Computed values

revTPSS gives rock-salt PbTe [Fm3̄m, cubic] (remark: without LO-TO splitting) a highest Γ-point phonon frequency of 44 cm^-1. When it is measured, the highest zone-centre phonon is 31.69 cm⁻¹ (300 K, zone-centre TO phonon).